DFT results

CsCl-type ruthenium monosilicide, biaxially strained by +2% in the (001) plane; r²SCAN (remark: without LO-TO splitting); highest zone-center phonon 211 cm⁻¹
CdCl2, sheet; rSCAN; electron affinity 3.78 eV
cubic ZrMoRuAu [F$\bar{4}$3m], at 2 gigapascals; PET-OMat-S (machine-learned potential); volume 17.1 Å³ per atom
monoclinic magnesium metagermanate (MgGeO$_{3}$) [Cm], +1% [100] uniaxial strain; PBEsol (remark: doubtful: the gap is so narrow that the bands may be inverted); electron effective mass 0.23 electron masses
HfTe2 [P-3m1], +2.4% uniaxial strain along [0001]; LDA (VWN); calculated band gap 0.00 eV
hexagonal SnMoS$_{4}$ [P$\bar{6}$m2]; rVV10; volume 20.7 Å³ per atom
trigonal SnSiC$_{2}$ [P3m1], -3% [1$\bar{1}$00] uniaxial strain; PET-MAD-S 1.6 (machine-learned potential); energy relative to the unstrained cell 11.55 meV/atom; uniaxial stress, positive in tension -9.368 GPa
orthorhombic BaMgTi$_{2}$O$_{6}$ [Pmm2]; PBE; lowest optical phonon at the zone centre (negative if imaginary) 116.4 cm⁻¹; mean electronic relative permittivity 4.287; long-wavelength refractive index (mean over directions) 2.071
monoclinic GeSi$_{2}$O$_{6}$ [C2], biaxially strained by -0.75% in the (001) plane; PBE; calculated band gap 4.59 eV
cubic Sr$_{2}$MgIrO$_{6}$ [Fm$\bar{3}$m]; LDA; formation energy -2.58 eV per atom
monoclinic PtNi$_{3}$Ge$_{2}$Si$_{2}$ [Pm], -1.5% biaxial strain parallel to (001), zero out-of-plane strain; PET-OMat-S (machine-learned potential); energy relative to the unstrained cell 6.953 meV/atom; mean in-plane stress, positive in tension -5.609 GPa
cubic PbTiO3 [Pm-3m], started as Pmmm; PBEsol; mean distance to the nearest neighbour 2.123 Å; lattice constant a 3.921 Å; shortest distance from Pb to another atom 2.773 Å; vs lab value: a = 3.964 Å (cubic perovskite, cubic phase)
cubic LiTiPt$_{2}$ [Fm$\bar{3}$m]; r²SCAN; volume 14.3 Å³ per atom
MgCdZn2Te4 [Cm], +1.5% biaxial strain in the (001) plane; PBE+D3(BJ); hole mass (harmonic mean over directions) 0.242 m_e; energy relative to the unstrained cell 2.239 meV/atom; mean in-plane stress, positive in tension 0.798 GPa
rock-salt PbTe [Fm-3m]; r²SCAN; volume 34.7 Å³ per atom; vs lab value: volume 33.36 Å³/atom (120 K, diffraction)
TaNbN2 [P3m1]; AM05; density of states within about 0.2 eV of the Fermi level 0.252 states/eV per atom; mean Fermi velocity 3.294 10⁵ m/s
Hf4ZrC5 [R-3m], -2.25% biaxial strain in the (0001) plane; PET-OMAD-S (machine-learned potential); volume 12.0 Å³ per atom
orthorhombic Pb$_{2}$HgSe$_{3}$ [Immm]; LDA (remark: without LO-TO splitting); highest zone-center phonon 145 cm⁻¹
TiPbSe$_{2}$Te$_{2}$, 2D sheet; r²SCAN (remark: doubtful); work function 5.42 eV
alpha-Ti [P63/mmc], +0.8% biaxial strain in the (0001) plane; PBE; volume 17.5 Å³ per atom; vs lab value: unstrained Ti (P63/mmc): volume 17.66 Å³/atom (diffraction)
GaAlTe3 [C2/m]; rev-vdW-DF2 (remark: doubtful: it includes the strain energy of another functional's geometry); formation energy -0.27 eV per atom
MnFePt2Ni4 [Pmmm]; PBEsol; magnetic moment 1.19 μB per atom
trigonal lithium aluminate (LiAlO$_{2}$) [P3m1]; PBE; static dielectric constant 7.8
Rb2Mn3Ge5O14 [P1]; PBE+U; lattice constant a 6.341 Å; lattice constant b 7.347 Å; lattice constant c 8.155 Å